First-principles data

Within r2SCAN, GaAl2P3 [P3m1] (biaxially strained by -2.4% in the (0001) plane) is found to have a strain normal to the (0001) plane of 1.223 %. Within vdW-DF2, AlB2-type chromium diboride (+2.25% equibiaxial strain in (11-20), other strain components zero) is found to have a density of states within about 0.2 eV of the Fermi level of 0.614 states/eV per atom, a mean Fermi velocity of 2.890 10⁵ m/s, a spin polarisation near the Fermi level of 56.07 % and a largest spin moment on one atom of 1.864 μB. As measured, unstrained CrB2 (hexagonal C32 (AlB2-type), P6/mmm) has an ordered moment of 0.5 μB (single crystal, for Cr, neutron scattering). Within SCAN, Rb3AuI4 [Cmmm] (remark: doubtful: it includes the strain energy of another functional's geometry) is found to have a formation energy of -1.3 eV per atom. TaRh3 [R-3m] was studied in PBEsol, where its volume equals 14 Å³ per atom. Experiment gives TaRh3 (Pm-3m) a volume of 14.38 Å³/atom (diffraction).